Simulation summary

Boltzmann equation in r²SCAN+rVV10, with Hg's mass set to 112.4 gives HgCd3Te4 [P-43m] (temperature: 300, mass of: Hg, mass: 112.4) an off-diagonal share of the phonon thermal conductivity at 300 K from r2SCAN Boltzmann transport with one atomic species assigned a different mass of 6.68 %, a relative weight of four-phonon processes in the scattering of heat-conducting phonons at 300 K after changing the mass of one atomic species (r2SCAN Boltzmann transport) of 38.0 %, a mean free path Λ50 at which the normalized cumulative κ_lat reaches 0.5 (r²SCAN BTE, one element's mass modified, T = 300 K) of 32.6 nm, a κL along a at 300 K (BTE, r2SCAN, one element's mass modified) of 1.79 W m-1 K-1, a b-direction κph at 300 K from the Peierls–Boltzmann equation at the r²SCAN level, with one element assigned a different atomic mass of 1.79 W m-1 K-1 and a κL along c at 300 K (r2SCAN BTE, mass of one atomic species changed) of 1.79 W m-1 K-1.
r2SCAN predicts that Co2PdZn2 [P41212] has a formation energy of -0.14 eV atom⁻¹.
r²SCAN+rVV10 predicts that YSbSe4 [Pnma] has a calculated Eg^dir of 0.46 eV.
r2SCAN gives Co2RhPd2 [I4/mmm] a calculated band gap of 0.00 eV.
r2SCAN predicts that Hf20Zr6CoC27 [Fm-3m] has a net magnetic moment μ of 0.00 μ_B/atom.
r2SCAN gives the (211) surface of chalcopyrite BeSiP2 a surface formation energy of 1.28 J m-2.
r²SCAN+U gives Sr2Cu3O5 [Immm] a net magnetic moment μ of 0.00 μ_B/atom.
r²SCAN+rVV10 gives Gd3O4 [C2/m] a net magnetic moment μ of 0.00 μ_B/atom.
r²SCAN+rVV10 gives Hf2Cr [P4/nmm] a formation energy of 0.46 eV atom⁻¹.
r2SCAN gives YFe3 [R-3m] a largest atomic magnetic moment of 2.69 μB, a magnetisation μ0M of 1.20 T, a modulus of the electron spin polarization P(EF) of 47 % and an energy gain of the FM state over the most stable alternative spin configuration of 92 meV per magnetic atom. Experiment gives YFe3 (R-3m) an ordered moment of 1.77 μB (polycrystal, for Fe, 2 K, mean over Fe sites) and a saturation moment per atom of 1.25 μB.
r²SCAN+U gives Mg15Mo4O21 [C2/m] an incompressibility of 160 GPa.
r²SCAN+U gives chromium(II) oxide [Cccm] a largest atomic magnetic moment of 2.87 μB, a magnetisation μ0M of 0.00 T and an energy gain of the FM state over the most stable alternative spin configuration of -274.9 meV per magnetic atom.
PET-MAD, harmonic, on a structure that the potential relaxed and DFT didn't predicts that LaMg3N3 [C2/m] has a minimum optical mode frequency at Γ from a machine-learning force field (MLFF, imaginary modes negative) of 42 cm-1, a highest Γ-point phonon frequency without LO-TO splitting (machine-learning potential) of 656 cm-1, a minimum phonon frequency over cell-doubling q-points with a machine-learned interatomic potential (negative values denote imaginary frequencies) of 26 cm-1, an imaginary soft-mode frequency from an ML potential (most negative value, 0 if none) of 0 cm-1, a phonon ω_max (MLIP) of 689 cm-1 and an average phonon frequency from a machine-learning interatomic potential of 343 cm-1.
r2SCAN gives zinc oxide [Cmmm] a calculated band gap of 0.92 eV. Experiment gives ZnO (P63mc) a band gap of 3.4 eV.
r2SCAN gives scandium thiophosphate [Cmc21] a calculated Eg^dir of 1.79 eV.
r2SCAN gives Al2VO4 [Imma] a net magnetic moment μ of 0.00 μ_B/atom.
HSE06 predicts that PtO(OH)2 [P212121] has a calculated Eg^dir of 0.25 eV.
r2SCAN predicts that Au2GeMoO6 [P4/nmm] has a net magnetic moment μ of 0.00 μ_B/atom.
HSE06 gives GdRuO4 [Pca21] a largest atomic magnetic moment of 6.85 μB, a magnetisation μ0M of 0.00 T and an energy gain of the FM state over the most stable alternative spin configuration of -52 meV per magnetic atom.
r2SCAN gives CsTe3I [P21] a density of 4.63 g/cm3, an energy relative to competing phases of 13 meV per atom and an E_coh per atom of 2.45 eV atom⁻¹.
LDA predicts that TbCr3Te3 [P-3m1] (remark: 4f moments left out) has a net moment per magnetic atom from an unconstrained noncollinear calculation of 0.00 μB and a magnetisation with non-collinear order allowed of 0.00 T.
derived from DFT (r²SCAN) predicts that K8SrCaW4ReO20(AsO4) [P1] (start: r²SCAN) has an Eg (r2SCAN starting point of G0W0) of 2.83 eV.
r2SCAN predicts that HfSi6 [Cmcm] has a formation energy of -0.09 eV atom⁻¹.
r2SCAN gives ZrNbMn3Ga [P-3m1] a density of 7.36 g/cm3, an energy relative to competing phases of 25 meV per atom, an E_coh per atom of 4.35 eV atom⁻¹ and a DOS at the Fermi level of 0.70 per eV per atom.